Calculated properties

Compound, Space group, Case, Method, Remark, Computed band gap [eV], observed
GeBi2Sb2Te7, "P3m1, #156", -, BLYP, -, 0.32, -
Cu2CdTiSe4, "I-42m, #121", -, LAK, -, 0.82, -
zinc-blende InP, F-43m, "+3% biaxial strain in the (001) plane, other dimensions held", PBEsol0, -, 1.46, unstrained InP (F-43m): band gap = 1.35 eV (300 K)
PtZrSSe3, -, "two-dimensional structure, -0.75% in-plane biaxial strain", PBE, -, 0.59, -
GeBi2Te4, -, "sheet, +2% uniaxial strain along a shortest lattice vector", r2SCAN, -, 0.45, -
In3GaN4, "P3m1, #156", -, LAK, -, 0.47, -
yttrium niobate, "P-4m2, #115", -, HSE06@PBE, -, 3.79, "YNbO4 (monoclinic fergusonite, C2/c): band gap = 4.55 eV (powder, UV-vis diffuse reflectance)"
Li4Cl3Br, "C2/m, #12", (010) plane strained biaxially by -1.2%, PBE, -, 5.63, -
Cd3HgTe4, "P-43m, #215", at a pressure of 2 GPa, PW91, -, 0.45, "Cd0.75Hg0.25Te (alloy, F-43m): optical gap = 1.03 eV (film, electrodeposited, annealed at 300 C, optical absorption)"
Sn4GeS3Te2, "R3m, #160", -, r2SCAN, doubtful: the gap is so narrow that the bands may be crossed or inverted, 0.02, -
Ga2TeSe, "P-6m2, #187", uniaxially strained by -1% along [1-100], HSE06@PBE, -, 0.77, "GaTe0.5Se0.5 (alloy, monoclinic, C2/m): band gap = 1.8 eV (nanostructure, photoluminescence)"
InAlP2, "P3m1, #156", "uniaxial ε_[1-100] = +3%, ε_⊥ = 0", HSE06@PBE, -, 1.72, "Al0.5In0.5P (alloy, F-43m): smallest direct gap = 2.69 eV (film, 5 K)"
TaTiO4, "Pmmm, #47", -, r2SCAN, -, 0.00, -
Ta3NbRu4, "Pmmm, #47", at a pressure of 1.5 GPa, r2SCAN, -, 0.00, -
W2SSe3, "P3m1, #156", uniaxially strained by -1.5% along [1-100], LDA, -, 0.78, -
Lu2YSc3O9, "P3m1, #156", -, MS2, -, 3.76, -